Calculated properties

Q: What does PBE give for ordered Cd0.25Hg0.5Zn0.25S in Cm?
A: The lattice parameter along the a axis is 13.72 Å, the lattice parameter b is 4.116 Å, the c-axis length is 7.161 Å, the density ρ is 5.894 g/cm3, the average nearest-neighbor distance is 2.470 Å and the lattice angle β of the conventional cell is 99.72 degrees.

Q: What does PET-OMAD-S (machine-learned potential) give for ordered Hf0.5Zr0.5C in R-3m?
A: The E_form is -0.97 eV per atom.

Task: estimate the PET-MAD-S 1.6 (machine-learned potential) result for the (11-20) surface of Hg2SeTe in P3m1 (6.9 Å film).
Answer: surface energy 0.17 J/m2

Task: estimate the r²SCAN result for the (110) surface of rock-salt ScN in Fm-3m (8.0 Å film).
Answer: electron affinity 3.05 eV

Task: estimate the PET-OMAD-S (machine-learned potential) result for a (11-20)-oriented Al3GaN3P surface in P3m1 (slab thickness = 5.0 Å).
Answer: surface energy 1.31 J/m2

Task: estimate the PBEsol result for a slab cut parallel to the (0001) plane of RuIr intermetallic (~9 Å thick ({0001} of the parent hexagonal lattice), outermost Ir replaced by Rh).
Answer: DOS within ~0.2 eV of E_F 1.206 states/eV per atom

Task: estimate the GFN1-xTB (tight binding) result for the point defect Vac_S⁰ (site 3 of 3) in ordered WS1.5Se0.5 in P3m1 (supercell size: 24 atoms).
Answer: calculated HOMO-LUMO gap 0.185 eV

Task: estimate the PBE+D3(BJ) result for a two-dimensional structure of scandium(III) telluride (Sc2Te3) in R-3m (layer count 1).
Answer: E_form -1.10 eV per atom

Task: estimate the PBEsol result for the point defect Vac_W⁰ in WNbS2Se2 in P3m1 (supercell size: 24 atoms).
Answer: DOS within ~0.4 eV of E_F 0.657 states/eV per atom

Q: What does PBE give for gadolinium monoxide (GdO) in F-43m (remark: not the ground state)?
A: The calculated energy band gap is 0.00 eV.

Task: estimate the LDA result for a two-dimensional structure of Cr2Se2Te in R3m (N = 3 layers) (remark: doubtful).
Answer: work function φ 5.49 eV

Task: estimate the PET-OMat-S (machine-learned potential) result for the (11-20) surface of TaAl intermetallic in R-3m (slab thickness = 4.4 Å).
Answer: surface energy 1.71 J/m2

Q: What does PBEsol give for the (0001) surface of LaAu3 intermetallic in P6_3/mmc (slab thickness = 7.1 Å)?
A: The surface energy is 1.08 J/m2.

Q: What does HSE06@PBE give for S in P3121?
A: The calculated energy band gap is 2.74 eV.
In the lab, S (Fddd) shows a band gap of 2.65 eV (298 K).

Task: estimate the PET-OMAD-S+D3(BJ) (machine-learned potential) result for Sc3AlN4 in Pm-3m.
Answer: bulk modulus B_0 221 GPa

Q: What does PBEsol give for the (110) surface of zinc-blende CdSe in F-43m (6.5 Å film)?
A: The calculated smallest valence-to-conduction band gap at the same k-point is 1.464 eV.
Experimentally, bulk CdSe (zincblende, F-43m) has a band gap of 1.7 eV (300 K).

Q: What does HSE06 give for lithium bismuthide (Li3Bi) in P6_3/mmc?
A: The calculated smallest valence-to-conduction band gap at the same k-point is 1.372 eV.

Task: estimate the PW91 result for a (100)-oriented ordered SrHf0.5Zr0.5O3 surface in I4/m (slab thickness = 5.7 Å).
Answer: IP 4.91 eV

Q: What does BLYP give for the point defect Vac_O⁰ (site 5 of 5) in ordered KTa0.5Nb0.5O3 in Pm (supercell size: 30 atoms) (remark: doubtful)?
A: The total magnetization of the cell is 0.116 μ_B and the largest atomic spin magnetic moment is 0.039 μ_B.

Q: What does PBE give for the point defect Cl_S (site 4 of 4) in CdZn2S3 (cadmium zinc sulfide) in R3 (1 of 12 replaced)?
A: The substitution energy E_sub is 1.23 eV.

Q: What does PET-OMat-S+D3(BJ) (machine-learned potential) give for a two-dimensional structure of ordered W0.5Mo0.5S2 in Cm (N = 2 layers)?
A: The energy of cleavage is 0.51 J/m2.

Q: What does PBEsol give for the (001) surface of NiB in Cmcm (5.9 Å film)?
A: The DOS within ~0.2 eV of E_F is 0.321 states/eV per atom.

Q: What does PBE+D3(BJ) give for a (10-10)-oriented dhcp aluminum surface (slab thickness = 9.9 Å) (remark: doubtful)?
A: The DOS within ~0.2 eV of E_F is 0.499 states/eV per atom.

Task: estimate the LDA result for the (11-20) surface of ScCu2N2I in P-6m2 (9.7 Å film) (remark: doubtful: it includes the strain energy of another functional's geometry).
Answer: surface energy 0.70 J/m2

Task: estimate the PBEsol result for rock-salt SnS in Fm-3m.
Answer: average volume per atom 23.5 Å^3/atom
As measured, SnS (Fm-3m) has a volume of 24.39 Å³/atom (diffraction).

Q: What does rSCAN give for the point defect Si_Sb (site 2 of 2) in In4NSb3 in Amm2 (doped with 16.7% silicon)?
A: The DOS within ~0.4 eV of E_F is 0.306 states/eV per atom.

Task: estimate the r²SCAN result for the point defect Sn_In in InB3P2Sb2 in R3m (1 of 4 replaced).
Answer: substitution energy E_sub 1.00 eV

Task: estimate the PBE result for a (010)-oriented Si2CGe surface in Cm (slab thickness = 3.4 Å).
Answer: electron affinity 4.02 eV

Task: estimate the PET-OMAD-S (machine-learned potential) result for a sheet of BaZrTe6 in Amm2 (1 layer) (remark: doubtful: it includes the strain energy of another functional's geometry).
Answer: E_form -0.72 eV per atom

Task: estimate the PBEsol result for the (111) surface of triniobium tin (Nb3Sn) in Pm-3m (slab thickness = 9.6 Å).
Answer: average nearest-neighbor distance 2.847 Å, slab thickness between the outermost nuclei 7.890 Å and minimum nearest-neighbour distance 2.812 Å

Task: estimate the PBEsol result for the (110) surface of anatase (titania) (slab thickness = 6.7 Å).
Answer: average nearest-neighbor distance 1.840 Å, slab thickness between the outermost nuclei 5.569 Å and minimum nearest-neighbour distance 1.780 Å

Task: estimate the PET-OMAD-S (machine-learned potential) result for the point defect Ag_Cd in sphalerite-type cadmium telluride (1 of 16 replaced).
Answer: substitution energy E_sub 0.97 eV